Simulation summary

MACE-MPA-0 (machine-learned potential) gives orthorhombic NiGe [Pnma] (+2.4% uniaxial strain along [100]) a volume of 13.8 Å³/atom. When unstrained NiGe (Pnma) is measured, the volume is 13.40 Å³/atom (diffraction).
PBE predicts that ordered Cd0.6Zn0.4O [R-3m, No. 166] (+1% uniaxial strain along [0001]) has a volume of 12.2 Å³/atom.
LDA gives Sc2Ge2Te5 [P-3m1] a volume of 27.1 Å³/atom.
rVV10 gives hafnium oxide [Pa-3, No. 205] a volume of 11.7 Å³/atom. In experiments on HfO2 (P21/c), the volume is 11.53 Å³/atom (diffraction).